First-principles data

compound, symmetry, case, measured, functional, calculated band gap [eV]
MoN (molybdenum mononitride), P63/mmc, -0.8% equibiaxial strain in (10-10), "unstrained MoN (phase not stated): band gap = 0 eV (a metal, no gap)", DFT-LDA, 0.00
TiVP2, Imm2, "biaxially strained by +2.4% in the (010) plane, cell otherwise fixed", -, DFT-LDA, 0.00
La3AgSiS7, P63, -2.25% uniaxial strain along [0001], -, HSE, 2.79
ScGaO3, R32, -1.2% biaxial strain in the (0001) plane, -, B3LYP+D3(BJ), 5.89
Sn2HfGeSi2N8, Cm, -, -, GGA-PBEsol, 1.09
MgSnSi2O7, C2, +2.25% shear deformation between [001] and [010], -, HSE06@PBE, 5.09
La2LuAl3O9, Cmmm, at 3 GPa, -, r²SCAN, 3.86
chalcopyrite-type NaPN2, -, -, -, GW (G0W0@PBEsol), 6.49
Ti2CN, P4/mmm, "biaxially strained by +3% in the (001) plane, cell otherwise fixed", -, LDA (VWN), 0.00
TaNbC, P3m1, -1.5% biaxial strain in the (0001) plane, -, r²SCAN, 0.00
NbP (niobium monophosphide), P-6m2, -, "NbP (I41md): band gap = 0 eV (a metal, no gap)", GGA-PBE, 0.00
SnGeTe2, R-3m, -, -, GGA-PBE, 0.25